Simulation summary

RbBC (P63/mmc) was studied in DFT (PBEsol), where its volume equals 12 Å³/atom.
Within DFT (PBEsol), BaTa2As2O11 (#166) is found to have a volume of 15 Å³/atom.
Within MS-B86bl, Zr6IrPd (#139) is found to have a volume of 20 Å³/atom.
Cu3Al (#139) was studied in hybrid DFT (HSE06), where its volume equals 12 Å³/atom.
Within DFT (PBEsol), TaRh2Cu (#47) is found to have a volume of 14 Å³/atom.
2H-WSe2 (P63/mmc) (+0.5% uniaxial strain along [11-20]) was studied in MACE-MPA-0+D3(BJ) (machine-learned potential), where its volume equals 21 Å³/atom. Experimentally, unstrained WSe2 (P63/mmc) has a volume of 20.26 Å³/atom (diffraction).
Sc2Co3Pt (#166) was studied in DFT (r2SCAN), where its volume equals 15 Å³/atom.
Within DFT (r2SCAN), AlScZr2 (P4mm) is found to have a volume of 22 Å³/atom.
Within vdW-DF2, scandium(III) selenide (#11) is found to have a volume of 27 Å³/atom.
Within PET-MAD-S 1.6+D3(BJ) (machine-learned potential), Ba2MgF6 (#139) is found to have a volume of 15 Å³/atom.
AgSeO3 (#11) was studied in r2SCAN+D4, where its volume equals 12 Å³/atom.
MnIrCoGe (#216) (pressurized to 12 GPa) was studied in DFT (PBEsol), where its volume equals 12 Å³/atom.
Within DFT (r2SCAN), Li2Nb2Se3Te (P3m1) is found to have a volume of 19 Å³/atom.
Within DFT (r2SCAN), Na2MnSnS4 (I-4) is found to have a volume of 25 Å³/atom.
Within HSE12+SOC, Nb5Mo (Cmmm) is found to have a volume of 17 Å³/atom.
C2GeSi9 (#156) was studied in DFT (r2SCAN), where its volume equals 17 Å³/atom.